Experimentally, Mg0.2Zn0.8O (alloy, Fm-3m) has a smallest direct gap of 4.73 eV (film, abstract says band gap). According to DFT-HSE06, ordered Mg0.2Zn0.8O (I4/mmm) (+0.75% biaxial strain parallel to (100)) has a calculated direct band gap of 4.008 eV.
According to DSH, MgS (P42/mnm) (+2% biaxial strain in the (110) plane, other dimensions held) has a calculated direct band gap of 5.268 eV.